Calculations on the (110) facet of niobium phosphide (space group I4₁md, no. 109) (thickness t = 8.2 Å) with LDA yield a work function φ of 4.22 eV.

With PBE, we obtain for the (100) facet of CoCuYP₂ (space group I-4m2, no. 119) (thickness t = 5.8 Å) a work function φ of 4.15 eV.

When VSi2 (P6222) is measured, the work function is 3.2 eV (298 K). With RPBE, we obtain for the (0001) facet of C40 vanadium disilicide (thickness t = 8.5 Å) a work function φ of 3.86 eV.

Calculations on the (11-20) facet of CuNiCo (space group P3m1, no. 156) (thickness t = 3.7 Å) with PBEsol yield a work function φ of 4.51 eV.

Calculations on the (11-20) facet of zirconium carbosulfide MAX phase (thickness t = 3.4 Å) with r²SCAN+rVV10 yield a work function φ of 4.01 eV.

With LDA, we obtain for the (100) facet of Mo₃Ti₂ (space group C2/m, no. 12) (thickness t = 12.7 Å) a work function φ of 3.69 eV.

Calculations on the (100) facet of Sn₂NiPd (space group Pmn2₁, no. 31) (thickness t = 7.7 Å) with PBEsol yield a work function φ of 4.44 eV.

When FeTe (P4/nmm) is measured, the work function is 4.43 eV (film, 10 layers, (001) face, UPS). With LDA, we obtain for the (11-20) facet of hexagonal iron(II) telluride (thickness t = 8.0 Å) a work function φ of 4.79 eV.

In experiments on Co (fcc, Fm-3m), the work function is 5 eV. Calculations on the (001) facet of cobalt (space group Fm-3m, no. 225) (thickness t = 3.5 Å) with PBEsol yield a work function φ of 4.76 eV.

Calculations on the (110) facet of AlCoRhTi (space group P4mm, no. 99) (thickness t = 6.4 Å) with PBEsol yield a work function φ of 4.70 eV.

Calculations on a sheet of PdTa2S3Se3 with r2SCAN (remark: doubtful) yield a work function φ of 5.50 eV.

With optB88-vdW, we obtain for the (100) facet of ordered W₀.₅Mo₀.₅Si₂ (space group C2/m, no. 12) (thickness t = 3.9 Å) a work function φ of 4.57 eV.

Calculations on the (100) facet of CuZrSi₂ (space group P4/nmm, no. 129) (thickness t = 7.4 Å) with PBEsol yield a work function φ of 4.39 eV.

With PBEsol, we obtain for a neutral Se vacancy (next to 2 Ti and 1 Zr) in a sheet of ZrTiSnSe6 (27-atom cell) a work function φ of 5.17 eV.

Calculations on the (110) facet of GeNiSi (space group F-43m, no. 216) (thickness t = 4.0 Å) with PBE yield a work function φ of 4.56 eV.

Calculations on the (010) facet of HfTiCrN₃ (space group Imm2, no. 44) (thickness t = 4.3 Å) with optB88-vdW yield a work function φ of 3.23 eV.

Calculations on the (11-20) facet of Nb₂LiKSe₄ (space group P-3m1, no. 164) (thickness t = 3.5 Å) with PBEsol yield a work function φ of 3.82 eV.

Calculations on a (100)-oriented film of sodium zinc antimonide (~11 Å thick, outermost Na replaced by In) with HSE06 (remark: doubtful: this k-mesh is coarse for a metal) yield a work function φ of 4.43 eV.

Calculations on the (100) facet of PdPtGeSi (space group Pmn2₁, no. 31) (thickness t = 7.2 Å) with PBEsol yield a work function φ of 4.66 eV.

Calculations on the (0001) surface of W4Re (space group R-3m) (9.1 Å film) with PBEsol yield a work function φ of 4.11 eV.

With r2SCAN, we obtain for the (010) facet of platinum digermanide (space group Pnnm, no. 58) (thickness t = 6.2 Å) a work function φ of 4.75 eV.

Calculations on a two-dimensional crystal of TaAsBr (space group R3m, no. 160) (2 monolayers) with PBEsol (remark: doubtful) yield a work function φ of 3.80 eV.

With PBE, we obtain for the (001) surface of Ni2GeSi (space group P21) (4.6 Å film) a work function φ of 4.65 eV.

With PBE+D3(BJ), we obtain for a two-dimensional crystal of pentascandium octachloride (space group C2/m, no. 12) (1L nanosheet) a work function φ of 3.51 eV.

As measured, TiTe2 (1T-CdI2 type, P-3m1) has a work function of 5.5 eV ((001) face, very-low-energy electron diffraction). With r²SCAN+D3(BJ), we obtain for a sheet of 1T-TiTe2 (space group P-3m1) (3 layers) a work function φ of 4.97 eV.

Calculations on a two-dimensional crystal of Mo₂W₂Te₇Se with PBEsol (remark: doubtful) yield a work function φ of 4.63 eV.

Calculations on the (111) facet of Ag₂Ru (space group Fm-3m, no. 225) (thickness t = 14.4 Å) with PBEsol yield a work function φ of 4.95 eV.

With PBE, we obtain for a (001)-oriented film of palladium (~10 Å thick, outermost Pd replaced by Ir) a work function φ of 5.69 eV.

Calculations on the (0001) facet of Ag₃Au (space group P6₃/mmc, no. 194) (thickness t = 4.7 Å) with PBEsol yield a work function φ of 4.71 eV.

With PBE, we obtain for the (100) surface of orthorhombic NiGe (space group Pnma) (5.3 Å film) a work function φ of 4.47 eV.

Calculations on the (001) surface of FeS (space group Pnma) (5.6 Å film) with optB86b-vdW (remark: doubtful) yield a work function φ of 5.50 eV.

With WC, we obtain for a (10-10)-oriented film of strontium (~11 Å thick, outermost Sr replaced by Mg) a work function φ of 1.85 eV.